{"compound": "Tl3Al2F9", "space_group": "P-3m1", "method": "HSE", "computed VBM–CBM gap [eV]": 4.79}
{"compound": "CaAl2Si2-type BaMg2As2", "space_group": "P-3m1", "method": "HSEsol", "computed VBM–CBM gap [eV]": 1.62}
{"compound": "Sc3C2Cl", "space_group": "C2/m", "method": "HSE", "computed VBM–CBM gap [eV]": 0.62}
{"compound": "BeTe", "space_group": "F-43m", "method": "DD-RSH-CAM with spin-orbit coupling", "computed VBM–CBM gap [eV]": 2.61, "expt.": "band gap = 2.7 eV (zincblende)"}
{"compound": "KSbF6", "space_group": "Fm-3m", "method": "HSE", "computed VBM–CBM gap [eV]": 8.01}
{"compound": "BaTcO3", "space_group": "Pm-3m", "method": "HSE", "computed VBM–CBM gap [eV]": 2.79}
{"compound": "Ba3TaSb2As3", "space_group": "P63/mcm", "method": "r²SCAN", "computed VBM–CBM gap [eV]": 0.00}
{"compound": "Li2MgI4", "space_group": "I-4", "system": "start: r²SCAN", "method": "GW (G0W0@r²SCAN)", "computed VBM–CBM gap [eV]": 6.30}